When an ultrathin sheet of romarchite (tin monoxide) (4-layer slab) is calculated with PBE+D3(BJ), the conduction band minimum below the vacuum level is 3.92 eV. In the lab, SnO (P4/nmm) shows an electron affinity of 3.8 eV (printed film about 4 nm thick, UPS).
We ran PBE on MnVO4 (100) (No. 65) (6.4 Å thick) and found that its electronic density of states near the Fermi level (within about 0.2 eV) is 0.274 states/eV per atom and its maximum atom-resolved spin moment is 2.468 μ_B.
We ran PBEsol on Ti3VSi4 (No. 47) and found that its formation energy per atom is -0.55 eV per atom.
We ran PBEsol on BVS4 (No. 82) and found that its CBM effective mass is 0.73 m0.
When layered lithium niobite (11-20) (5.7 Å thick) is calculated with r²SCAN+D3(BJ)-ATM, the ionization potential is 2.78 eV.
When Pt_{Co} in P2-sodium cobalt oxide (1 out of 8) is calculated with PW91 (remark: doubtful: the moment doesn't fit the electron count, so bands are partly filled on this k-mesh), the net spin magnetization integrated over the cell is 0.722 μ_B and the maximum atom-resolved spin moment is 0.205 μ_B.
When an ultrathin sheet of antimony tribromide (SbBr3) (No. 12) (2-layer slab) is calculated with PBE+D3, the ionization potential is 6.59 eV.
We ran HSE06 on wurtzite aluminum arsenide (10-10) (No. 186) (6.9 Å thick) and found that its theoretical bandgap is 2.25 eV. In the lab, bulk AlAs (F-43m) shows a band gap of 2.16 eV.
We ran MACE-MPA-0 (machine-learned potential) on GdAl2GaO6 (Cm) (remark: doubtful: the cell and its end members may not have kept one structure) and found that its ΔE_mix vs. C2/m AlGaO3 and C2/m GdAlO3 is 83.66 meV per atom.
We ran r2SCAN on δ-titanium nitride and found that its volume is 9.5 A^3/atom. Experimentally, it has a volume of 9.51 Å³/atom (diffraction).
We ran PBEsol on iron (Fe) (No. 225) (remark: doubtful) and found that its electronic density of states near the Fermi level (within about 0.4 eV) is 1.643 states/eV per atom, its orientationally averaged unscreened plasma frequency is 8.527 eV and its product of resistivity and electron mean free path, averaged over directions is 3.062 10⁻¹⁶ Ω m². Experimentally, Fe (Im-3m) has a plasma energy of 4.09 eV (by Drude fit to optical constants).
When ordered Al0.5In0.5N (No. 115) is calculated with r2SCAN, the volume is 12.8 A^3/atom.